According to PBE, a 2D form of 2H-cadmium iodide [P3̄m1] (1-layer slab) has a calculated lowest direct band-gap energy E_dir of 2.665 eV. Experimentally, CdI2 (P63mc) has a smallest direct gap of 3.8 eV (at an unstated temperature, by optical reflectivity, on a single crystal). At the PBE0@PBE level, BiSbBr₆ [R3] shows a calculated lowest direct band-gap energy E_dir of 3.791 eV. At the BLYP level, GaCuAsBr [R3m] shows a calculated lowest direct band-gap energy E_dir of 0.296 eV. At the HSE06@PBE level, a GaIn₂P₂As(100) slab [Imm2] (6.2 Å thick) shows a calculated lowest direct band-gap energy E_dir of 1.629 eV.